Compound & Symmetry & Case & Theory & Remark & Result & experiment \\
\hline
Li2HfMoO6 & R3, #146 & (0001) plane strained biaxially by -1.6% & PET-OMat-S (machine-learned potential) & - & strain energy E_s 5.733 meV per atom; mean in-plane stress (negative in compression) -5.020 GPa & - \\
ordered NiP0.5As0.5 & Amm2, #38 & (001) plane strained biaxially by -1% & GGA-PBEsol & - & atomic volume 13 Å³/atom & - \\
ordered Si0.5Ge0.5 & Pmma, #51 & - & DFT-LDA & without LO-TO splitting & highest Γ-point phonon frequency 491 cm⁻¹ & Si0.5Ge0.5 (diamond-type random alloy, Fd-3m): highest zone-centre phonon = 490 cm⁻¹ (film, 300 K, Raman scattering) \\
Ge2SbGaTe5 & P3m1, #156 & (0001) plane strained biaxially by -1.5% & rev-vdW-DF2 & - & ε_zz (z normal to the (0001) plane) 1.674 % & - \\
CoAg3Cu2Sn6 & P-3m1 & - & GGA-PBE & - & heat of formation 0.1 eV/atom & - \\
Ca2SiO4 & P63mc, #186 & - & HSE06@PBE & - & calculated bandgap 4.9 eV & - \\
WO2 & R3m, #160 & - & rev-vdW-DF2 & - & calculated minimum direct energy gap 1.496 eV & - \\
ordered Mg0.5Cd0.5S0.5Se0.5 & Pmm2, #25 & (001) in-plane biaxial strain of -3%, no out-of-plane cell relaxation & GGA-PBE & - & calculated bandgap 1.8 eV & - \\
AgGaSn & I4mm, #107 & - & GGA-PBEsol & - & heat of formation 0.0 eV/atom & - \\
ordered Ta0.375Nb0.625N & P3m1, #156 & (0001) in-plane biaxial strain of +3%, no out-of-plane cell relaxation & r²SCAN & - & calculated bandgap 0.0 eV & - \\
Bi2S3 & R-3m, #166 & cell parameters taken from Bi2Se3 & GW (G0W0@PBEsol) & - & calculated bandgap 1.2 eV & unstrained Bi2S3 (Pnma): band gap = 1.28 eV \\
LaSb5O12 & R-3m, #166 & (0001) plane strained biaxially by -2.4% & GGA-PBEsol & doubtful & directionally averaged hole effective mass (harmonic mean) 1.486 mₑ & - \\